DFT results

## PdTiZn2 (F-43m, No. 216)
r2SCAN meta-GGA results
electron-phonon coupling constant λ: 0.325
electrons' mean free path at 300 K: 4.796 nm

## Li2BaGeSe2S2 (Fmm2), on the lattice of Li2PbGeSe2S2
r2SCAN meta-GGA results
remark: without LO-TO splitting
highest zone-center phonon frequency: 405 cm⁻¹

## Ca4Cl5F3 (Pm)
r2SCAN meta-GGA results
formation energy: -3.2 eV per atom

## PdSn (Pnma, No. 62)
DFT (PBEsol) results
remark: without LO-TO splitting
highest zone-center phonon frequency: 189 cm⁻¹

## CdCu2S2Se2Sn (Fmm2, No. 42)
SevenNet-0 (machine-learned potential) results
volume: 24 Å³ per atom

## Al5As2P3 (Imm2, No. 44), at p = 4 GPa
GW (G₀W₀@r2SCAN) results
theoretical smallest direct gap: 2.074 eV

## AgO4PZn (I-4, No. 82)
r2SCAN+D3(BJ) results
static dielectric constant: 7

## MoPd3 (R-3m, No. 166)
DFT (PBEsol) results
density of states within about 0.2 eV of the Fermi level: 0.999 states/eV per atom
mean Fermi velocity: 4.019 10⁵ m/s

## Cu3Ti (Fm-3m, No. 225)
HSE06 hybrid DFT results
remark: doubtful: it includes the strain energy of another functional's geometry
formation energy: 0.0 eV per atom

## CuRh2 (I4/mmm, No. 139)
SCAN results
volume: 13 Å³ per atom

## ClI5In2KLa (P1, No. 1)
r2SCAN+SOC results
remark: doubtful: it includes the strain energy of another functional's geometry
formation energy: -1.5 eV per atom

## TaCo2Cu (P4/mmm)
SCAN results
density of states within about 0.2 eV of the Fermi level: 0.167 states/eV per atom
mean Fermi velocity: 4.404 10⁵ m/s

## MgAl2TiO6 (R3), -1.2% uniaxial strain along [0001]
GW (G₀W₀@HSE06) results
theoretical band gap: 6.5 eV

## AuCd2GaO4 (I-42m, No. 121)
MACE-MPA-0 (machine-learned potential) results
lowest optical phonon at the zone centre (negative if imaginary): -72.25 cm⁻¹

## Au2MgSSe3Sn (Cm, No. 8)
BEEF-vdW results
remark: doubtful: the gap is so narrow that the bands may be inverted
hole mass (harmonic mean over directions): 0.722 m_e

## Al2IrMg4Pt (P-6m2, No. 187)
rev-vdW-DF2 results
formation energy: -0.6 eV per atom

## Sc2As2STe5 (R3m)
DFT-LDA results
mean electron effective mass: 2.20 electron masses

## Ti3Ta3C4N2 (P4mm)
DFT-LDA results
density of states within about 0.4 eV of the Fermi level: 0.360 states/eV per atom

## WC-type MoP, (11-20)-plane biaxial strain: -1%
HSE06 hybrid DFT results
remark: without LO-TO splitting
highest zone-center phonon frequency: 433 cm⁻¹
experiment: unstrained MoP (P-6m2): highest zone-centre phonon = 409 cm⁻¹ (single crystal, Raman at room temperature)

## ZnAg5 (P4/mmm)
DFT-LDA results
remark: doubtful: it includes the strain energy of another functional's geometry
formation energy: 0.0 eV per atom

## AgCaGa2Si (Imm2, No. 44)
PET-OMat-S (machine-learned potential) results
formation energy: -0.3 eV per atom

## ScSe (P-6m2, No. 187)
r2SCAN meta-GGA results
bulk modulus: 87 GPa

## CGe3Ta (Pm-3m, No. 221)
r2SCAN meta-GGA results
volume: 15 Å³ per atom

## Al2NP (R3m, No. 160), at p = 7.5 GPa
r2SCAN meta-GGA results
remark: without LO-TO splitting
highest zone-center phonon frequency: 699 cm⁻¹

## Y2IrNi3 (R-3m)
r2SCAN meta-GGA results
lowest optical phonon at the zone centre (negative if imaginary): 103.9 cm⁻¹

## CdMgSc2 (Fm-3m, No. 225)
MS-PBEl results
formation energy: -0.2 eV per atom

## Mn4NbTi (F-43m, No. 216), at the lattice parameters of HfTiMn4
r2SCAN meta-GGA results
remark: doubtful
density of states within about 0.2 eV of the Fermi level: 0.498 states/eV per atom
spin polarisation near the Fermi level: 51.37 %
largest spin moment on one atom: 2.019 μB

## Pb4SnTe5 (C2/m)
r2SCAN meta-GGA results
remark: doubtful
mean electron effective mass: 0.15 electron masses

## AlN4Sc2Y (R-3m, No. 166), at p = 3 GPa
DFT (PBEsol) results
remark: doubtful: the gap is so narrow that the bands may be crossed or inverted
theoretical smallest direct gap: 1.133 eV

## rutile-type O2Zr
r2SCAN meta-GGA results
bulk modulus: 214 GPa
experiment: O2Zr (O2Zr type, 7-coordinated, P21/c): bulk modulus = 210 GPa

## WN2 (P-6m2), -2.4% biaxial strain in the (10-10) plane
r2SCAN meta-GGA results
lattice constant c: 3.800 Å
density: 12.72 g/cm³
mean distance to the nearest neighbour: 1.610 Å
shortest distance from W to its first shell of neighbours: 2.053 Å
longest distance from W to its first shell of neighbours: 2.084 Å
strain normal to the (10-10) plane: 1.671 %
experiment: unstrained WN2 (phase not stated): density = 7.7 g/cm³ (298 K)

## CrGe2 (Fmmm, No. 69)
HSE06 hybrid DFT results
highest zone-centre vibration of the computed cell: 329.3 cm⁻¹